[DFT (r2SCAN)] tetragonal ordered Ba0.5Ca0.5ZrO3 [I-42m, no. 121], on the lattice of SrCaZr2O6: electron band mass = 0.99 m₀
[B3LYP] Mo2S3Te [P3m1], -0.75% uniaxial strain along [0001]: computed smallest direct gap = 1.763 eV
[DFT (PBEsol)] monoclinic CuInO [C2/c, no. 15], at 8 GPa: average DOS within approximately ±0.4 eV of the Fermi level = 0.195 states/eV per atom
[DFT (PBE)] trigonal ordered In0.5Ga0.5N [P3m1, no. 156] (remark: doubtful: the gap is so narrow that the bands may be inverted): hole effective mass (harmonic mean over directions) = 0.161 m₀
[PBE+U] Be3CuO4 [Amm2]: net magnetization = 0.12 μ_B/atom
[rev-vdW-DF2] monoclinic PbSnBr4 [P2/m, no. 10], +1.8% shear strain between [010] and [001]: hole effective mass (harmonic mean over directions) = 0.908 m₀, strain energy = 0.363 meV atom⁻¹, shear stress τ = 0.187 GPa
[LAK] Zn2NBr, 2D form: computed VBM–CBM gap = 1.01 eV
[hybrid DFT (HSE06)] brannerite-type CdV2O6 [C2/m]: computed smallest direct gap = 3.560 eV
[hybrid DFT (HSE06)] Zn2SSe [P3m1], at 2 GPa: computed VBM–CBM gap = 2.58 eV
[SevenNet-l3i5 (machine-learned potential)] hexagonal copper(I) fluoride [P63mc, no. 186]: energy per atom referenced to the I4/mmm structure = -37.85 meV atom⁻¹
[PW91] C49-titanium disilicide (remark: doubtful: it includes the strain energy of another functional's geometry): formation enthalpy = -0.54 eV/atom; vs observed: TiSi2 (Fddd): formation enthalpy = -171 kJ/mol (solute-solvent drop calorimetry)
[Stillinger-Weber (force field)] molybdenum diselenide, 2D form, +1.2% uniaxial strain in its plane, at right angles to a shortest lattice vector: lowest q = 0 optical phonon frequency ν_opt (minus sign if imaginary) = 166.5 cm⁻¹
[DFT (LDA)] hexagonal RuScGe [P-62m, no. 189], -1.2% biaxial strain in the (0001) plane: average volume per atom = 15.3 Å^3/atom
[DFT (r2SCAN)] orthorhombic ordered Hf0.5Ti0.5O2 [Pmmm, no. 47], -1.5% uniaxial strain along [010]: hole effective mass (harmonic mean over directions) = 2.033 m₀, strain energy = 3.671 meV atom⁻¹, uniaxial stress (tension positive) = -6.625 GPa
[PW91] Ag2PdGe [P3m1], at 5 GPa: computed VBM–CBM gap = 0.00 eV
[GW (G0W0 from PBE)] rhombohedral ordered Si0.5Ge0.5 [R3m, no. 160], +0.5% biaxial strain in the (0001) plane: computed smallest direct gap = 0.881 eV
[DFT (r2SCAN)] β′-ZnAg, -1.5% biaxial strain in the (001) plane: density = 9.272 g/cm^3, average nearest-neighbor distance ⟨d_NN⟩ = 2.722 Å, min. Ag–1NN distance = 2.722 Å, largest Ag–ligand distance in the first coordination shell = 2.722 Å, strain perpendicular to the (001) plane = 2.847 %
[DFT (PBE)] hexagonal VTi3O8 [P63mc, no. 186] (remark: doubtful: it includes the strain energy of another functional's geometry): energy per atom referenced to the orthorhombic Cmmm polymorph (form 1) = 74.68 meV atom⁻¹
[DFT (PBE)] defect chalcopyrite zinc indium selenide, -1% biaxial strain in the (001) plane: strain perpendicular to the (001) plane = 0.951 %
[HSEsol] tetragonal Tl2FBr [P4/mmm, no. 123]: computed smallest direct gap = 1.928 eV
[DFT (PBE)] trigonal In3PAs2 [P3m1, no. 156], -1.5% biaxial strain in the (0001) plane: strain energy = 5.176 meV atom⁻¹, mean in-plane stress σ_∥ (positive = tensile) = -1.795 GPa
[DFT (PBE)] hcp copper, -1.2% biaxial strain in the (11-20) plane: lowest q = 0 optical phonon frequency ν_opt (minus sign if imaginary) = 117.8 cm⁻¹
[DFT (r2SCAN)] rhombohedral AlBiSc2O6 [R3, no. 146]: electron band mass = 0.93 m₀
[DFT (PBE)] trigonal ordered Fe3AlSn0.5Si1.5 [P3m1, no. 156]: average volume per atom = 14.2 Å^3/atom
[DFT (PBEsol)] trigonal Co9NbTa2 [P-3m1, no. 164], +1.5% uniaxial strain along [11-20]: average volume per atom = 11.6 Å^3/atom
[DFT (PBE)] α-quartz silica [P3221, no. 154], -1% biaxial strain in the (0001) plane: average volume per atom = 12.4 Å^3/atom; vs observed: unstrained SiO2 (P3221): volume = 12.57 Å³/atom (diffraction)
[DFT (PBEsol)] trigonal Cd2MgTe3 [P3m1, no. 156]: hole effective mass (harmonic mean over directions) = 0.241 m₀
[GFN1-xTB (tight binding)] InGa2P3 [I-4m2], +1.5% biaxial strain in the (110) plane: strain energy = 3.337 meV atom⁻¹, mean in-plane stress σ_∥ (positive = tensile) = 1.488 GPa
[DFT (PBEsol)] orthorhombic AlIn3N3Sb [Pmm2, no. 25]: average volume per atom = 17.8 Å^3/atom
[SCAN] hexagonal Al2PtMn6 [P-62m, no. 189] (remark: doubtful): computed VBM–CBM gap = 0.00 eV
[PBE+D3(BJ)] monoclinic WTaS4 [Cm, no. 8]: average volume per atom = 17.9 Å^3/atom
[DFT (r2SCAN)] cubic perovskite CaSnO3 [Pm-3m]: average volume per atom = 13.0 Å^3/atom; vs observed: volume = 10.97 Å³/atom (diffraction)